When RbMgH2F (P4/mmm) is calculated with r2SCAN (remark: without LO-TO splitting), the highest zone-center phonon frequency is 1087 cm-1. We ran HSE06 on CdInAsS (R3m) (uniaxial [0001] strain of +1.5%) and found that its mean transverse strain is -0.372 %. When Fe$_4$Pd$_3$Pt (C222) is calculated with PBEsol, the density of states within about 0.4 eV of the Fermi level is 0.955 states/eV per atom, the spin polarisation near the Fermi level is -64.93 %, the shear modulus (Hill average) is 72.53 GPa, the Young's modulus (Hill average) is 194.5 GPa, the highest zone-centre vibration of the computed cell is 235.1 cm⁻¹ and the largest spin moment on one atom is 2.939 μB. When V$_3$Cr (P4/mmm) is calculated with PBEsol, the volume is 12 Å³/atom. When VTaGe4 (C2/m) is calculated with LDA, the volume is 15 Å³/atom. We ran TM on GaAl$_3$N$_4$ (R-3m) (-3% (0001) biaxial strain, out-of-plane dimension fixed) and found that its calculated smallest direct gap is 4.502 eV. In the lab, Al0.75Ga0.25N (alloy, wurtzite, P63mc) shows a band gap of 5.25 eV (film, 300 K, deep-UV photoluminescence). When Be$_2$SeTe (I-42d) is calculated with PBEsol, the lattice constant a is 5.370 Å, the lattice constant c is 10.72 Å, the density is 4.826 g/cm³, the mean distance to the nearest neighbour is 2.284 Å and the mean distance from Be to its 4 nearest neighbours is 2.327 Å. We ran PBEsol on InGaZnO4 (R3m) (-2% uniaxial strain along [0001]) and found that its energy relative to the unstrained cell is 2.596 meV/atom and its uniaxial stress, positive in tension is -3.497 GPa. When YPdLi$_4$ (F-43m) is calculated with HSE06 (remark: without LO-TO splitting), the highest zone-center phonon frequency is 568 cm-1. When Al$_3$ScO$_6$ (R-3) is calculated with GW (G0W0 from HSE06), the calculated band gap is 7.3 eV. We ran r2SCAN on NiAs-type MgSe (P63/mmc) (+1.5% biaxial strain in the (0001) plane, other dimensions held) and found that its energy relative to the unstrained cell is 4.632 meV/atom and its mean in-plane stress, positive in tension is 2.387 GPa. When 1T-NbTe$_2$ (P-3m1) is calculated with HSE06+D3(BJ), the density of states within about 0.4 eV of the Fermi level is 0.499 states/eV per atom.